r2SCAN+rVV10 run on cubic Mo (110) on a monoclinic Ga₂O₃ (100) substrate finished: shortest distance across = 2.29 Å, interface dipole = 0.716 eV
r2SCAN+rVV10 run on orthorhombic Co₂Si (100) on a monoclinic PbTi₃O₇ (101) substrate finished: shortest distance across = 1.70 Å, interface dipole = -0.00211 eV
r2SCAN+rVV10 run on rhombohedral Bi₄Se₃ (0001) on a monoclinic AlGa₃N₄ (010) [wurtzite (11-20)] substrate finished: shortest distance across = 2.61 Å, interface dipole = -0.405 eV
DFT-r2SCAN run on Fe2Ni3 (C2/m) finished: net moment = 1.6 μB/atom; vs experiment: Fe0.4Ni0.6 (alloy, Fm-3m): saturation moment per atom = 1.5 μB (magnetisation)